DFT results

DFT-PBEsol run on Fe13 Ni1 (Amm2) (remark: doubtful) finished: lattice constant a = 3.878 Å, b-axis length = 2.421 Å, lattice parameter c = 29.75 Å, density = 9.331 g/cm³, mean nearest-neighbour (NN) spacing = 2.389 Å, minimum distance from Fe to its nearest neighbors = 2.377 Å
DFT-PBEsol run on Co4 Ni1 (Immm), -2% biaxial strain in the (100) plane finished: lattice constant a = 2.472 Å, b-axis length = 3.415 Å, lattice parameter c = 11.96 Å, density = 9.684 g/cm³, mean nearest-neighbour (NN) spacing = 2.381 Å, minimum distance from Ni to its nearest neighbors = 2.390 Å
DFT-HSE06 run on CuAu-ordered copper indium sulfide, -1.6% biaxial strain in the (001) plane finished: lattice constant a = 3.881 Å, lattice parameter c = 5.633 Å, density = 4.745 g/cm³, mean nearest-neighbour (NN) spacing = 2.365 Å, minimum distance from S to its nearest neighbors = 2.331 Å, maximum first-shell S–neighbour separation r_max = 2.469 Å [experiment: unstrained CuInS2 (tetragonal, I-42d): density 4.73 g/cm³; unstrained CuInS2 (P-4m2): a = 3.932, c = 5.498 Å (single crystal, single-crystal X-ray diffraction)]
r2SCAN+D3(BJ) run on F (I4/m), at 2 GPa finished: lattice constant a = 8.515 Å, lattice parameter c = 2.789 Å, density = 2.496 g/cm³, mean nearest-neighbour (NN) spacing = 1.416 Å, minimum distance from F to its nearest neighbors = 1.416 Å, maximum first-shell F–neighbour separation r_max = 1.416 Å [experiment: F2 (solid) at ambient pressure: density 1.9 g/cm³]
DFT-r2SCAN run on Cu1 Ni2 Sn1 (P4/mmm) finished: lattice constant a = 3.794 Å, lattice parameter c = 3.610 Å, density = 9.577 g/cm³, mean nearest-neighbour (NN) spacing = 2.618 Å
DFT-r2SCAN run on Ti2Sn (P63/mmc), -3% uniaxial strain along [11-20] finished: lattice constant a = 4.749 Å, lattice parameter c = 5.642 Å, density = 6.617 g/cm³, mean nearest-neighbour (NN) spacing = 2.742 Å, minimum distance from Sn to its nearest neighbors = 2.703 Å, maximum first-shell Sn–neighbour separation r_max = 3.114 Å [experiment: unstrained Ti2Sn (hP6, P63/mmc): a = 4.65 Å]
DFT-r2SCAN run on trirutile Ta₂VO₆, +3% biaxial strain in the (001) plane (remark: not the ground state) finished: lattice constant a = 4.923 Å, lattice parameter c = 8.950 Å, density = 7.792 g/cm³, mean nearest-neighbour (NN) spacing = 2.004 Å, minimum distance from Ta to its nearest neighbors = 1.981 Å, maximum first-shell Ta–neighbour separation r_max = 2.044 Å [experiment: unstrained Ta2VO6 (trirutile, P42/mnm): a = 4.758, c = 9.159 Å]
DFT-HSE06 run on strontium zinc oxide (R3̄m), -2% biaxial strain in the (10-10) plane finished: lattice constant a = 3.865 Å, lattice parameter c = 17.66 Å, density = 4.122 g/cm³, mean nearest-neighbour (NN) spacing = 1.933 Å, minimum distance from O to its nearest neighbors = 1.743 Å, maximum first-shell O–neighbour separation r_max = 1.743 Å
DFT-r2SCAN run on Cu5 Ni2 Pd1 (I4/mmm) finished: lattice constant a = 3.606 Å, lattice parameter c = 14.30 Å, density = 9.671 g/cm³, mean nearest-neighbour (NN) spacing = 2.493 Å
r2SCAN+D3(BJ) run on MoTaS2Se2 (P-6m2), +0.8% biaxial strain in the (0001) plane finished: lattice constant a = 3.338 Å, lattice parameter c = 12.55 Å, density = 6.843 g/cm³, mean nearest-neighbour (NN) spacing = 2.501 Å, minimum distance from Ta to its nearest neighbors = 2.471 Å, maximum first-shell Ta–neighbour separation r_max = 2.471 Å
DFT-r2SCAN run on Ca3 Y1 (Cmmm), at 4 GPa finished: lattice constant a = 3.959 Å, b-axis length = 5.788 Å, lattice parameter c = 11.94 Å, density = 2.539 g/cm³, mean nearest-neighbour (NN) spacing = 3.506 Å, minimum distance from Ca to its nearest neighbors = 3.506 Å
DFT-HSE06 run on La1 N2 O1 Ta1 (Fmmm), +0.5% biaxial strain in the (100) plane finished: lattice constant a = 7.864 Å, b-axis length = 8.042 Å, lattice parameter c = 8.284 Å, density = 9.227 g/cm³, mean nearest-neighbour (NN) spacing = 2.144 Å, minimum distance from O to its nearest neighbors = 2.027 Å
DFT-r2SCAN run on Ba1 Fe1 La1 Mg2 (P4/mmm) finished: lattice constant a = 5.393 Å, lattice parameter c = 4.882 Å, density = 4.453 g/cm³, mean nearest-neighbour (NN) spacing = 2.782 Å, minimum distance from Fe to its nearest neighbors = 2.441 Å, maximum first-shell Fe–neighbour separation r_max = 2.696 Å
DFT-PBEsol run on MnCo3Pd (Imm2), -3.6% biaxial strain in the (010) plane (remark: doubtful) finished: lattice constant a = 2.436 Å, b-axis length = 3.612 Å, lattice parameter c = 12.36 Å, density = 10.33 g/cm³, mean nearest-neighbour (NN) spacing = 2.337 Å, minimum distance from Mn to its nearest neighbors = 2.311 Å
DFT-r2SCAN run on Al1 P2 Sb1 (P4̄m2), at 2 GPa finished: lattice constant a = 3.919 Å, lattice parameter c = 6.260 Å, density = 3.639 g/cm³, mean nearest-neighbour (NN) spacing = 2.432 Å, ⟨d⟩ from the Sb site to its 4 NNs = 2.686 Å
DFT-HSE06 run on Au1 Co1 O2 (P6₃/mmc), -1.5% uniaxial strain along [0001] finished: lattice constant a = 2.904 Å, density = 11.02 g/cm³, mean nearest-neighbour (NN) spacing = 1.947 Å, average lateral strain = 0.454 %
DFT-r2SCAN run on lanthanum tantalate (I4₁/a) finished: lattice constant a = 5.410 Å, lattice parameter c = 11.59 Å, density = 7.516 g/cm³, mean nearest-neighbour (NN) spacing = 1.981 Å, minimum distance from La to its nearest neighbors = 2.505 Å, maximum first-shell La–neighbour separation r_max = 2.508 Å
DFT-HSE06 run on Ca2 N4 Sr1 W1 (Pmn2₁) finished: lattice constant a = 7.761 Å, b-axis length = 6.484 Å, lattice parameter c = 5.598 Å, density = 4.806 g/cm³, mean nearest-neighbour (NN) spacing = 2.044 Å
DFT-r2SCAN run on Cu2 Mg3 P4 Zn2 (P3̄m1), -1.6% uniaxial strain along [11-20] finished: lattice constant a = 3.916 Å, lattice parameter c = 13.51 Å, density = 4.257 g/cm³, mean nearest-neighbour (NN) spacing = 2.438 Å, minimum distance from Zn to its nearest neighbors = 2.382 Å, maximum first-shell Zn–neighbour separation r_max = 2.849 Å
DFT-PBEsol run on Cu1 Hf5 Mn4 (P4/mmm), -1.2% uniaxial strain along [110] finished: lattice constant a = 3.122 Å, lattice parameter c = 15.84 Å, density = 12.65 g/cm³, mean nearest-neighbour (NN) spacing = 2.679 Å, minimum distance from Mn to its nearest neighbors = 2.639 Å, maximum first-shell Mn–neighbour separation r_max = 2.738 Å
DFT-r2SCAN run on CuNi2IO6 (R3) finished: lattice constant a = 5.150 Å, lattice parameter c = 14.00 Å, density = 6.254 g/cm³, mean nearest-neighbour (NN) spacing = 1.979 Å
DFT-r2SCAN run on Ni5 Sc4 Ti1 (P4/mmm) finished: lattice constant a = 3.102 Å, lattice parameter c = 15.79 Å, density = 5.695 g/cm³, mean nearest-neighbour (NN) spacing = 2.668 Å
r2SCAN+rVV10 run on Mg1 Sb4 Te7 (P3̄m1) finished: lattice constant a = 4.286 Å, lattice parameter c = 24.09 Å, density = 6.084 g/cm³, mean nearest-neighbour (NN) spacing = 3.003 Å
DFT-r2SCAN run on zirconium dodecaboride (Fm3̄m), +2.4% biaxial strain in the (111) plane finished: lattice constant a = 7.500 Å, density = 3.480 g/cm³, mean nearest-neighbour (NN) spacing = 1.788 Å, minimum distance from Zr to its nearest neighbors = 2.765 Å, maximum first-shell Zr–neighbour separation r_max = 2.806 Å, ε⊥ (normal to the (111) plane) = -0.434 % [experiment: unstrained ZrB12 (cubic, Fm-3m): a = 7.408 Å, density 3.63 g/cm³]